DFT results

## orthorhombic zirconium nitride (Zr3N2) (Immm, no. 71)
PBEsol results
volume per atom: 14.3 A^3/atom

## monoclinic ordered CdSiSb1.5As0.5 (C2, no. 5)
PBEsol results
volume per atom: 28.2 A^3/atom

## triclinic ordered CuInTe0.5Se0.5S (P1, no. 1)
vdW-DF2 results
volume per atom: 27.4 A^3/atom

## BaThSb2 (R-3m)
r2SCAN results
volume per atom: 38.1 A^3/atom

## hexagonal yttrium gallium arsenide (Y6GaAs2) (P-62m, no. 189)
PBEsol results
volume per atom: 24.4 A^3/atom

## PtB2 (Pmmn)
PET-OMAD-S (machine-learned potential) results
volume per atom: 9.8 A^3/atom

## monoclinic InSbSTe2 (Pm, no. 6)
PET-MAD-S 1.6+D3(BJ) (machine-learned potential) results
volume per atom: 28.6 A^3/atom

## V2Ni13 (P-1)
r2SCAN results
volume per atom: 10.6 A^3/atom

## orthorhombic GeO2 (Pnma, no. 62)
MACE-MPA-0+D3(BJ) (machine-learned potential) results
volume per atom: 12.4 A^3/atom
measured: GeO2 (P42/mnm): volume 9.26 Å³/atom (diffraction)

## orthorhombic calcium yttrium oxide (CaY2O4) (Cmcm, no. 63)
PBEsol results
volume per atom: 13.9 A^3/atom

## orthorhombic FeCuSb2Te2 (Pmc2_1, no. 26)
r2SCAN results
remark: not the ground state
volume per atom: 29.0 A^3/atom

## tetragonal ordered NbCu2Al0.5Ga0.5 (P4/mmm, no. 123)
r2SCAN results
volume per atom: 13.8 A^3/atom